DFT results

crystal	space group	case	theory	remark	result	experiment
ordered Ca2Sn0.5Ge0.5Te3	No. 12	-	DFT (PBEsol)	-	mean atomic volume 30.5 Å3/atom	-
C5H7N3O3	No. 14	at 4 GPa	r2SCAN+D3(BJ)	-	lowest optical phonon frequency at Γ (imaginary shown as negative) 43.78 cm⁻¹	-
rock-salt yttrium monoselenide	No. 225	-	HSE06 hybrid DFT	-	mean atomic volume 23.5 Å3/atom	volume 23.19 Å³/atom (diffraction)
lithium manganese iodide LiMnI4	No. 10	-	DFT-LDA	-	calculated energy gap 0.00 eV	-
Ba2VO3	C2/m	-	PET-OMat-S (machine-learned potential)	-	mean atomic volume 17.4 Å3/atom	-
AgAlS2 (silver aluminum disulfide)	No. 33	-1.5% uniaxial strain along [001]	HSE06 hybrid DFT	-	mean atomic volume 21.4 Å3/atom	unstrained AgAlS2 (P3m1): volume 18.14 Å³/atom (diffraction)
Si (elemental silicon)	No. 12	+3.6% biaxial strain in the (010) plane	PET-MAD-S 1.6 (machine-learned potential)	-	energy relative to the unstrained structure 31.20 meV atom⁻¹; mean in-plane stress σ∥ (positive = tensile) 6.198 GPa	-
Mg5PbSe4Te2	No. 156	-	B3LYP	-	calculated energy gap 2.38 eV	-
ClCsO3	No. 160	-	DFT (PBEsol)	-	formation energy from the elements -0.87 eV/atom	formation enthalpy -94.6 kcal/mol, or -0.82 eV/atom (298 K)
AsSc2Se	No. 59	-	HSE06 hybrid DFT	-	calculated energy gap 0.00 eV	-
RuCu3Ga5 intermetallic	No. 119	-	TPSS	-	calculated energy gap 0.00 eV	-
Zr5WZn2 intermetallic	No. 139	-2% biaxial strain in the (110) plane	r2SCAN meta-GGA	-	calculated energy gap 0.00 eV	-
ordered PtSe1.2Te0.8	No. 164	+1.5% uniaxial strain along [1-100]	HSE06+D3(BJ)	-	calculated energy gap 0.00 eV	-
ordered Hg0.2Zn0.8S0.8Te0.2	No. 44	-	DFT (PBEsol)	-	mean atomic volume 21.9 Å3/atom	-
barium iridium oxide Ba2IrO6	No. 225	-	HSE06 hybrid DFT	-	calculated energy gap 0.00 eV	-
RhCo4 intermetallic	No. 87	-	PET-OMat-S (machine-learned potential)	-	compression modulus 142 GPa	-
YTeF	P63/mmc	+3.6% uniaxial strain along [11-20]	HSE06 hybrid DFT	-	mean ε_trans -1.014 %	-
C10H8BrN3O2	P21/m	+2% biaxial strain in the (001) plane, other dimensions held	rVV10	-	energy relative to the unstrained structure 0.913 meV atom⁻¹; mean in-plane stress σ∥ (positive = tensile) 0.613 GPa	-
VNiSi	P-62m	-	SevenNet-l3i5 (machine-learned potential)	not the ground state	mean atomic volume 12.2 Å3/atom	-
Os4FeGa5 intermetallic	No. 123	-	r2SCAN+SOC	-	magnetization M 0.21 μB/atom	-
ClCs2F5FeNa	No. 107	-	r2SCAN meta-GGA	-	mean atomic volume 18.9 Å3/atom	-
TiTa4Re5	P4/mmm	on the lattice of TiTa4Mn5	LAK	-	D(E) averaged from about 0.2 eV below to about 0.2 eV above EF 0.409 states/eV per atom	-
ordered Sn0.5Si0.125Ge0.375	No. 160	+1.5% uniaxial strain along [0001], other dimensions held	DFT (PBEsol)	-	D(E) averaged from about 0.2 eV below to about 0.2 eV above EF 0.139 states/eV per atom; energy relative to the unstrained structure 1.712 meV atom⁻¹; uniaxial tensile stress (negative in compression) 1.464 GPa	-
MgSn2O3	C2/m	-3% biaxial strain in the (001) plane	rev-vdW-DF2	-	harmonic average of the effective mass of holes over crystal directions 0.934 m0; energy relative to the unstrained structure 15.12 meV atom⁻¹; mean in-plane stress σ∥ (positive = tensile) -4.774 GPa	-
NbS9TeW4	No. 160	-	GFN1-xTB (tight binding)	-	D(E) averaged from about 0.4 eV below to about 0.4 eV above EF 0.250 states/eV per atom	-
Cr8Co intermetallic	No. 139	+3% biaxial strain in the (001) plane	DFT (PBEsol)	-	mean atomic volume 11.5 Å3/atom	-
ordered AlZrTe0.5Se0.5	No. 99	-	revTPSS	-	mean atomic volume 21.5 Å3/atom	-
O	C2/m	at 6 GPa	r2SCAN+D3(BJ)	-	cell parameter a 7.747 Å; b 5.588 Å; lattice parameter c 3.845 Å; density ρ 2.812 g/cm3; dilatation ΔV/V -16.75 %	O2 (solid) at ambient pressure: density 1.512 g/cm³ (30 K)
strontium vanadium oxide SrV10O15	No. 64	-	DFT (PBEsol)	-	cell parameter a 11.38 Å; b 9.530 Å; lattice parameter c 9.334 Å; density ρ 5.491 g/cm3; average nearest-neighbor distance ⟨dNN⟩ 1.956 Å; shortest center-to-vertex distance in the O coordination polyhedron 1.868 Å	a = 11.574, b = 9.915, c = 9.324 Å (diffraction, on the paper's own axes)
pyrite-type GeN2	-	-1% uniaxial strain along [111]	DFT-LDA	doubtful	CBM effective mass 0.53 m0	-
Ga2S3Te2	No. 12	-	rev-vdW-DF2	-	CBM effective mass 0.40 m0	-
cubic perovskite strontium tin oxide	-	+3% biaxial strain in the (111) plane	rigid-ion Morse (force field)	-	mean atomic volume 14.0 Å3/atom	unstrained SrSnO3 (Pnma): volume 13.07 Å³/atom (diffraction)